Calculated properties

| Compound | Symmetry | Case | Theory | Volume [A^3/atom] | experiment |
|---|---|---|---|---|---|
| RbY7Te20 | Cm | - | r²SCAN+rVV10 | 31.5 | - |
| Y₂HgSe₂S₂ | P3̄m1 | - | r²SCAN+rVV10 | 28.6 | - |
| GaBS₂ | P6₃mc | - | r²SCAN+rVV10 | 17.2 | - |
| Nb₁₁RuSi₂₄ | C222 | - | r2SCAN | 14.4 | - |
| Ni16Be8Si8H | Immm | no spin | r2SCAN | 9.6 | - |
| Li3Ca2PN4 | C2/m | - | r2SCAN | 11.0 | - |
| zinc tetrafluoroberyllate (ZnBeF₄) | I4₁/a | - | r2SCAN | 9.4 | - |
| Ra(NO3)2 | Pnma | - | r²SCAN+rVV10 | 14.8 | - |
| Lu₆Nb₆C₁₁ | C2/m | - | r2SCAN | 13.2 | - |
| Co₂CuTe | P3̄m1 | - | r2SCAN | 17.4 | - |
| LiNi₂Ge₂ | P3̄m1 | - | r2SCAN | 13.3 | - |
| GdYBi₂₂Cu₈O₄₈ | C2 | - | r²SCAN+U | 14.7 | - |
| HfRe₂N₆ | C2/m | - | r²SCAN+rVV10 | 14.0 | - |
| Ca₁₅Sc(BO₃)(SeO₃)₁₅ | P1 | - | r²SCANh | 13.8 | - |
| Tl₄Ca₈FeTiTa₁₀O₃₉ | P1 | - | r2SCAN | 14.1 | - |
| titanium dioxide (TiO₂) | P3̄1m | - | r2SCAN | 10.3 | TiO2 (P42/mnm): volume 10.41 Å³/atom (diffraction) |